We ran PET-OMAD-S (machine-learned potential) on MgHg3STe3 [Pmm2] and found that its K0 is 42 GPa.
We ran rVV10 on BiSbSeTe2 [R3m] and found that its shear modulus (VRH average) is 21.08 GPa, its Young's modulus E in the Hill approximation is 53.04 GPa, its stiffness matrix element C11 is 74.70 GPa, its stiffness matrix element C12 is 20.76 GPa, its stiffness matrix element C13 is 25.17 GPa and its stiffness matrix element C33 is 44.95 GPa.
When KF [Fm-3m] is calculated with LDA (VWN) (remark: doubtful), the directionally averaged hole effective mass (harmonic mean) is 2.537 m_e.
When KAlTe2 [Cccm] is calculated with DFT (r2SCAN), the average electron effective mass is 0.71 m_e.
When Al2SSe2 [I41md] (-3.6% uniaxial strain along [110]) is calculated with hybrid DFT (HSE06), the average electron effective mass is 0.44 m_e.
When VNi [P4/mmm] (+1% uniaxial strain along [001], other dimensions held) is calculated with rSCAN, the electronic DOS in a window of about ±0.2 eV centered on the Fermi energy is 0.885 states/eV per atom and the mean Fermi velocity ⟨vF⟩ is 3.736 10⁵ m/s.
When CsLiZrF6 [P312] (+3% biaxial strain parallel to (0001)) is calculated with G0W0+BSE, the lowest direct exciton binding energy is 3.772 eV, the first bright exciton energy EX is 7.920 eV and the n(589 nm) with excitonic effects is 1.446.
We ran DFT (r2SCAN) on Pd3Sn [Fm-3m] and found that its ΔEf is -0.46 eV/atom.
We ran AM05 on MgCd2ZnS4 [P-42m] and found that its ΔEf is -0.88 eV/atom.
We ran DFT (r2SCAN) on FeGa12 [Im-3] and found that its computed energy gap is 0.00 eV.
We ran DFT (r2SCAN) on La2Co3Ga [R-3m] and found that its cell volume per atom is 16.9 Å³/atom.
We ran hybrid DFT (HSE06) on SnCl2F [I4/mmm] (cell parameters taken from PbCl2F) and found that its average nearest-neighbour interatomic distance is 2.296 Å and its average of the 2 shortest interatomic distances from the Sn site is 2.248 Å.
When C6Al2Cl10N2S4 [P-1] is calculated with DD-r2SCANH, the computed Eg (direct) is 2.525 eV.
We ran hybrid DFT (HSE06) on Sn2VMo2Se10 [P-3m1] (on the lattice of Sn2VMo2S10) and found that its computed energy gap is 0.00 eV.
We ran PET-OMAD-S (machine-learned potential) on SrTiSb2 [R-3m] and found that its K0 is 55 GPa.
We ran PET-OMat-S (machine-learned potential) on Ti4CrC2N3 [R3m] (remark: without LO-TO splitting) and found that its highest optical phonon frequency at Γ is 681 cm-1.
When Sc2LiGa2 [P4/mbm] is calculated with hybrid DFT (HSE06), the computed energy gap is 0.00 eV.
When Nb2FeIr3 [Cmmm] is calculated with PBEsol+DMFT, the computed energy gap is 0.00 eV.
We ran HSE03 on Re2Co2Pd2GaAl [P-4m2] and found that its net spin moment is 0.74 μ_B/atom.
When EuAg4Sn [F-43m] is calculated with hybrid DFT (HSE06), the largest local spin magnetic moment μ_spin is 6.711 μB.
We ran DFT (PBEsol) on RuCo2CuAl4 [R-3m] and found that its R(589 nm) is 49.02 %, its n(589 nm) is 2.182, its optical constant k at λ = 589 nm is 2.645, its n(193 nm) is 1.900 and its optical constant k at λ = 193 nm is 2.312.
When TiNb5C3 [R3] is calculated with DFT (r2SCAN), the lattice parameter a is 5.398 Å, the cell parameter along the c axis is 14.90 Å, the volumetric mass density is 7.269 g/cm3 and the average nearest-neighbour interatomic distance is 2.176 Å.
Measurements on C28H16N2 (C2/c) find a volume of 10.38 Å³/atom (190 K, diffraction). When C28H16N2 [C2/c] is calculated with HSE06+D3(BJ), the cell volume per atom is 10.1 Å³/atom.
When Ir2Si [Fm-3m] is calculated with DFT (r2SCAN), the K0 is 277 GPa.